Simulation summary

Within DFT-PBEsol, tetragonal TaPO5 in P4/nmm (at 10 GPa) is found to have a static dielectric constant κ of 14.0. HgAu2ZnGa in P3m1 was studied in BEEF-vdW, where its ΔEf equals -0.02 eV per atom. Within MACE-MPA-0 (machine-learned potential), tetragonal AgTlTe (silver thallium telluride) in P4/nmm (remark: without LO-TO splitting) is found to have an ω_max(Γ) of 98 cm⁻¹. elpasolite Rb2KGaF6 in Fm-3m was studied in BLYP, where its calculated minimum direct energy gap equals 6.049 eV. Within DFT-PBEsol, monoclinic Ag2CdSiSe2S2 in Pc is found to have a transverse elastic wave velocity in the polycrystal of 1.775 km s⁻¹ and a ΘD (elastic) of 209.3 K. Within GFN1-xTB (tight binding), trigonal TiMo2Se6 (titanium molybdenum selenide) in P3m1 (-1.5% (0001) biaxial strain) (remark: doubtful: it relaxed to a cell whose proportions differ from the given one's by over 8%) is found to have a V/N of 19.4 Å^3/atom. rhombohedral InScO3 (indium scandium oxide) in R3c (using the YScO3 cell parameters) was studied in DFT-r2SCAN, where its average nearest-neighbor distance equals 2.127 Å and its avg. NN distance at the In site (6 neighbors) equals 2.237 Å. B1 MgSe ([111] axis strained by -3%, remaining dimensions unchanged) was studied in DFT-r2SCAN, where its average nearest-neighbor distance equals 2.705 Å, its shortest Mg–X distance (X in the first shell) equals 2.705 Å and its maximum first-shell bond length around magnesium equals 2.705 Å. Within DFT-PBEsol, W3Co in Pm-3n is found to have a near-Fermi-level density of states (DOS, window half-width ≈ 0.2 eV) of 1.173 states/eV per atom, a spin polarisation of the electronic states near the Fermi level of -21.71 % and a largest local magnetic moment (spin contribution) of 0.869 μ_B. monoclinic W2MoS6 (tungsten molybdenum sulfide) in Cm (+1.2% (001) biaxial strain) was studied in r2SCAN+D3(BJ), where its strain-induced change in total energy equals 2.354 meV atom⁻¹ and its mean in-plane stress σ∥ (positive = tensile) equals 1.702 GPa. cubic Cs2NaAlF6 in Fm-3m (+2% biaxial strain in the (001) plane) was studied in WC, where its calculated bandgap energy equals 6.71 eV. hexagonal Ba3MgO4 (barium magnesium oxide) in P63/mmc was studied in B1WC (remark: doubtful: it includes the strain energy of another functional's geometry), where its mixing energy relative to BaO and MgO in the P63/mmc structure equals 331.6 meV atom⁻¹. Experimentally, unstrained AlN (P63mc) has a refractive index of 2.1. cubic AlN (aluminum nitride) in F-43m (applied [001]–[110] shear of +3.6%) was studied in HSE06+BSE, where its n(589 nm) with excitonic effects equals 2.277. cubic HfFeIrGa intermetallic in F-43m was studied in DFT-PBEsol, where its lowest zone-center optical phonon frequency (negative if imaginary) equals 181.4 cm⁻¹. monoclinic AlNbO4 (aluminum niobium oxide) in P2/c (+1% (100) biaxial strain) was studied in DFT-PBEsol, where its calculated minimum direct energy gap equals 3.357 eV. Heusler FeCo2Ge in Fm-3m was studied in DFT-r2SCAN, where its lowest zone-center optical phonon frequency (negative if imaginary) equals 215.4 cm⁻¹. Within DFT-PBEsol, BaCo2Sb2 in I4/mmm is found to have a density of 7.569 g/cm3, an average nearest-neighbor distance of 2.695 Å, a unit-cell parameter a of 4.377 Å, a c lattice constant of 11.42 Å and an avg. NN distance at the Co site (4 neighbors) of 2.490 Å. ScAgSe2 in P-421m was studied in DFT (LDA), where its calculated bandgap energy equals 0.58 eV. Li2H6SO3 in Amm2 was studied in HSE06+D3, where its density equals 1.547 g/cm3, its average nearest-neighbor distance equals 1.244 Å, its unit-cell parameter a equals 3.996 Å, its length of lattice vector b equals 6.519 Å, its c lattice constant equals 8.241 Å and its average O nearest-neighbor distance equals 0.991 Å. CuGaCl4 in I-4 was studied in LMBJ, where its electron effective mass m* equals 0.94 mₑ. tetragonal AgZn2InSe4 (silver zinc indium selenide) in I-42m was studied in DFT-r2SCAN, where its density equals 5.501 g/cm3, its average nearest-neighbor distance equals 2.508 Å, its unit-cell parameter a equals 5.864 Å, its c lattice constant equals 11.75 Å and its avg. NN distance at the Se site (4 neighbors) equals 2.543 Å. tetragonal V2Ru3In intermetallic in P4/mmm was studied in r2SCAN+rVV10, where its near-Fermi-level density of states (DOS, window half-width ≈ 0.2 eV) equals 0.988 states/eV per atom. Within DFT-PBEsol, Ba2FeAgO6 in Fm-3m (remark: not the ground state) is found to have a density of 6.933 g/cm3, an average nearest-neighbor distance of 2.086 Å, a unit-cell parameter a of 8.000 Å and an avg. NN distance at the Ba site (9 neighbors) of 2.832 Å. hexagonal LiTiNO in P-6m2 was studied in DFT-PBEsol, where its lowest zone-center optical phonon frequency (negative if imaginary) equals -164.0 cm⁻¹. Experimentally, BaIr2P2 (I4/mmm) has a volume of 19.58 Å³/atom (diffraction). tetragonal BaIr2P2 (barium iridium phosphide) in I4/mmm was studied in MS2, where its V/N equals 19.7 Å^3/atom. Within DFT-PBEsol, monoclinic Mg2PbSnTe4 (magnesium lead tin telluride) in P2/m is found to have a lowest zone-center optical phonon frequency (negative if imaginary) of 33.64 cm⁻¹. cubic SrZn5 intermetallic in F-43m was studied in DFT-HSE06 (remark: doubtful: it includes the strain energy of another functional's geometry), where its ΔEf equals -0.01 eV per atom. Within OFR2, monoclinic Ag4SrPbO4 (silver strontium lead oxide) in C2 is found to have a hole conductivity effective mass (directional harmonic mean) of 1.342 mₑ. Within WC, rhombohedral ZnPbF6 (zinc lead fluoride) in R-3 (+1% uniaxial deformation along [1-100]) is found to have a calculated minimum direct energy gap of 2.139 eV. orthorhombic Nb2Se5 (niobium selenide) in Fdd2 was studied in AM05 (remark: doubtful: it includes the strain energy of another functional's geometry), where its ΔEf equals -0.41 eV per atom. Within PET-OMat-S+D3(BJ) (machine-learned potential), trigonal CdHgZn4Te6 (cadmium mercury zinc telluride) in P3m1 (remark: without LO-TO splitting) is found to have an ω_max(Γ) of 193 cm⁻¹. Within MS2, TiPdGe in P-62m (+1% uniaxial strain along [11-20]) is found to have a near-Fermi-level density of states (DOS, window half-width ≈ 0.2 eV) of 0.454 states/eV per atom, a strain-induced change in total energy of 0.656 meV atom⁻¹ and a uniaxial stress (tension positive) of 1.635 GPa.